Computed values

formula; space group; case; theory; remark; result; lab value
Ge3Si2C; P3m1, No. 156; +1.6% biaxial strain in the (11-20) plane; LDA; -; atomic volume 18.3 Å³/atom; -
TiSc2SrO6; P-3m1, No. 164; -; PET-OMat-S (machine-learned potential); -; frequency of the lowest Γ-point optical mode (negative values denote imaginary frequencies) -208.4 cm⁻¹; -
Na2ZnSnS4; I-42m; -; GGA-PBEsol; -; formation energy from the elements -0.80 eV per atom; -
Ni5V; C2/m, No. 12; +1% uniaxial strain along [001]; GGA-PBEsol; without LO-TO splitting; maximum zone-center phonon frequency (no LO-TO splitting) 284 cm⁻¹; -
ZrNbCN; Pmm2, No. 25; -; HSE06; -; atomic volume 11.4 Å³/atom; -
ZnCo4V3; R-3m, No. 166; on the lattice of Ti3Co4Zn; GGA-PBEsol; -; "average DOS within approximately ±0.2 eV of the Fermi level 0.812 states/eV per atom; spin polarisation in the vicinity of the Fermi level 76.15 %; largest local spin magnetic moment μ_spin 1.196 Bohr magnetons"; -
CuPt6Sb; Fm-3m, No. 225; -; r²SCAN; -; atomic volume 15.5 Å³/atom; -
Cs3AgTe; P63/m; -0.5% uniaxial strain along [0001]; r²SCAN-L; -; atomic volume 48.9 Å³/atom; -
AlSc5YN7; R3m, No. 160; -3% uniaxial strain along [1-100], other dimensions held; r²SCAN; -; frequency of the lowest Γ-point optical mode (negative values denote imaginary frequencies) 89.29 cm⁻¹; -
Ag3Ni2Ti3; P-62m, No. 189; -; EAM (force field); -; atomic volume 16.3 Å³/atom; -
HfNaS2; R-3m, No. 166; -; PET-MAD-S 1.6 (machine-learned potential); -; B_0 62 GPa; -
SnSi3; Cmcm, No. 63; -2.25% biaxial strain in the (100) plane, other dimensions held; HSE06; -; computed energy gap 0.00 eV; -
Al2In3N4Sb; R3m, No. 160; -; optB88-vdW; -; formation energy from the elements -0.46 eV per atom; -
φ-In2Ag; I4/mcm, No. 140; -; GGA-PBEsol; -; frequency of the lowest Γ-point optical mode (negative values denote imaginary frequencies) 51.78 cm⁻¹; -
SnMgTeO6; P312, No. 149; -; GGA-PBEsol; -; formation energy from the elements -1.65 eV per atom; -
SiTiN2O; I4mm, No. 107; -; r²SCAN; -; hole effective mass (harmonic mean over directions) 0.717 m_e; -
ZnCd2PbSe4; Pm, No. 6; +1.2% biaxial strain in the (001) plane; GGA-PBEsol; -; atomic volume 28.0 Å³/atom; -
InV2; I4/mmm, No. 139; -; HSE06; doubtful: it includes the strain energy of another functional's geometry; formation energy from the elements -0.05 eV per atom; -
AlB2-type TaB2; P6/mmm; -; N12; -; atomic volume 9.1 Å³/atom; volume = 8.93 Å³/atom (diffraction)
CaMgO2; R-3m, No. 166; -0.8% biaxial strain in the (0001) plane; r²SCAN; -; total (electronic + ionic) dielectric constant 12.3; -
PdO2; R-3m; -; r²SCAN+D3(BJ); without LO-TO splitting; maximum zone-center phonon frequency (no LO-TO splitting) 597 cm⁻¹; -
BaSrH3Cl; C2/m; -; optB88-vdW; doubtful; electron band mass 0.59 m_e; -
Mg2SeTe; R-3m, No. 166; -; WC; -; computed minimum direct energy gap 1.391 eV; -
Y4MgSe7; Cm, No. 8; -; revPBE0; -; computed minimum direct energy gap 2.606 eV; -